EuHBr (P4/nmm) was studied in r2SCAN, where its largest spin moment on one atom equals 6.574 μB.

Within HSE06+D3(BJ), a neutral native C interstitial (C$_\text{i}$) in CuN$_3$C$_3$H$_4$Cl (P-1) (supercell of 24 atoms) (remark: doubtful: differences from other cells or methods may come from unequal k-meshes, smearings or other settings) is found to have a largest spin moment on one atom of 0.809 μB.

Within r2SCAN, Na substituting for Ta in Ba2LaTaO6 (R-3) (1 in 4) is found to have a largest spin moment on one atom of 0.437 μB.

Ba$_2$MnO$_3$ (C2/c) was studied in mTASK (remark: not the ground state), where its largest spin moment on one atom equals 4.512 μB.

Sm6O6TeS2 (P-31m) was studied in rMS-RPBEl, where its largest spin moment on one atom equals 5.009 μB.

In experiments on CoC4N6 (Pnnm), the ordered moment is 2.67 μB (for Co, neutron powder diffraction). Within r2SCAN, rutile-like Co(dca)2 is found to have a largest spin moment on one atom of 0.900 μB.

C$_{35}$Si$_{34}$Zn (R3) was studied in r2SCAN+rVV10, where its largest spin moment on one atom equals 0.270 μB.

Within HSE12s, a neutral Mg vacancy in MgMnPd6 (I4mm) (32-atom cell) is found to have a largest spin moment on one atom of 4.587 μB.

A F dopant on an O site (F$_\text{O}$) (4-fold site) in Hf$_2$NbO$_8$Sc (C2) (substitution level 1/16) was studied in r2SCAN+rVV10 (remark: doubtful: the result may have an error that comes from the set-up or the analysis), where its largest spin moment on one atom equals 0.528 μB.

Within rMS-RPBEl, a 2D sheet of chromium selenide bromide (CrSeBr) (P3m1) (layer number N = 1) is found to have a largest spin moment on one atom of 3.169 μB.

defect chalcopyrite cobalt thiogallate was studied in mBEEF, where its largest spin moment on one atom equals 2.425 μB.

Within r2SCAN, a (010)-oriented surface of ClHNiO (R3m) (4.9 Å thick layer) (remark: doubtful: the result may have an error that comes from the set-up or the analysis) is found to have a largest spin moment on one atom of 1.664 μB.

Within LDA, Bi$_2$MnS$_4$ (P-1) (remark: not the ground state) is found to have a largest spin moment on one atom of 4.636 μB.

In the lab, CuWO4 (P-1) shows an ordered moment of 0.67 μB (for Cu). triclinic cupric tungstate was studied in PBEsol+U (remark: not the ground state), where its largest spin moment on one atom equals 0.001 μB.

Within HISS, CoCuF$_6$ (C2/m) is found to have a largest spin moment on one atom of 3.323 μB.

Within r2SCAN, InMg$_2$MoO$_6$ (R3) is found to have a largest spin moment on one atom of 0.622 μB.

Within PBEsol, a (010)-oriented surface of double perovskite CoLa$_2$O$_6$Pt (8.7 Å thick layer) is found to have a largest spin moment on one atom of 2.548 μB.

The (001) surface of UCrO4 (P21/c) (10.7 Å film) was studied in PBEsol+U, where its largest spin moment on one atom equals 2.734 μB.

Cl$_6$HOs (C2/m) was studied in r2SCAN+rVV10, where its largest spin moment on one atom equals 1.643 μB.

Within PBEsol, europium hydride chloride (EuHCl) (P4/nmm) is found to have a largest spin moment on one atom of 6.635 μB.

Within MGGAC, MgCe2Cu2 (P4/mbm) (remark: doubtful: the cells may be in different spin or electronic states, so their differences needn't come from the stated change) is found to have a largest spin moment on one atom of 0.853 μB.

Within LDA, Bi$_2$GeMnS$_6$ (R3) (remark: not the ground state) is found to have a largest spin moment on one atom of 2.839 μB.

Within r2SCAN, BaCrF$_6$In (P3m1) is found to have a largest spin moment on one atom of 2.541 μB.

Cu$_2$InO$_4$ (I4$_1$/a) was studied in HSE12s, where its largest spin moment on one atom equals 0.758 μB.